[MACE-MPA-0 (machine-learned potential)] monoclinic BaHfO₈Sb₂ (space group C2/m): lowest ω_opt(Γ) (< 0 if imaginary) = -40.69 cm^-1
[SG4] V2CGa (space group R-3m): mean density of states in a window of roughly ±0.2 eV centred on E_F = 0.608 states/eV per atom, average electron speed at the Fermi level = 3.191 10⁵ m/s
[r²SCAN+SOC] rhombohedral Lu₃S₂ (space group R3̄m): mean density of states in a window of roughly ±0.2 eV centred on E_F = 0.673 states/eV per atom
[MACE-MPA-0+D3(BJ) (machine-learned potential)] monoclinic Ba₂NbO₆Sb (space group C2/m): mean atomic volume = 15.6 A^3/atom
[optPBE-vdW] monoclinic AsBi₃Se₂Te₄ (space group Cm): calculated minimum direct band gap = 0.294 eV
[DFT (PBEsol)] rhombohedral BBr₂KMgO₃Zn (space group R3): ε(0) = 4.8
[hybrid DFT (HSE06)] tetragonal ordered Mg₀.₅Zn₀.₅Te (space group I4̄2d), biaxial ε_∥ = +0.5%, (110) plane: out-of-plane strain normal to (110) = -0.406 %
[hybrid DFT (HSE06)] Sc3AuZn3Si2 (space group P-62m): mean density of states in a window of roughly ±0.2 eV centred on E_F = 0.175 states/eV per atom
[PET-OMat-S+D3(BJ) (machine-learned potential)] monoclinic BiSSbSeTe (space group Cm), biaxial ε_∥ = -1%, (100) plane: E_strain = 1.006 meV/atom, mean in-plane stress σ_∥ (positive = tensile) = -0.582 GPa
[DFT (PBEsol)] AlCoMoNi (space group Pmmm): density ρ = 8.052 g/cm3, mean nearest-neighbour distance = 2.527 angstrom, cell parameter a = 3.543 angstrom, b-axis lattice constant = 3.603 angstrom, length of lattice vector c = 3.886 angstrom, average distance from the Mo site to its 12 nearest neighbors = 2.602 angstrom
[B3LYP] hexagonal CsI₃V (space group P6₃/mmc) (remark: not the ground state): mean atomic volume = 45.2 A^3/atom [observed: volume = 38.72 Å³/atom (diffraction)]
[DFT (r2SCAN)] trigonal IrLiSe₂ (space group P3̄m1): E_form = -0.76 eV atom⁻¹